DFT results

Calculations on ThCr2Si2-type As₂BaPd₂ (initially I4/mmm) with PW91 (remark: doubtful: it includes the strain energy of another functional's geometry) yield an energy relative to the P4/mmm structure of 3.43 meV/atom.
Calculations on Nb₂S₅ (Pmmn, No. 59) with DFT-HSE06 yield a calculated smallest direct gap of 1.622 eV.
With SevenNet-0 (machine-learned potential), we obtain for Ru (Fm-3m) a bulk modulus of 273 GPa. When Ru (hcp, P63/mmc) is measured, the bulk modulus is 323.4 GPa (powder, 300 K, XRD compression curve to 151 GPa).
Calculations on Al₆Mg₄O₁₂S (I4̄3m, No. 217) with DFT-PBE (remark: doubtful) yield a hole mass (harmonic mean over directions) of 3.175 m_e.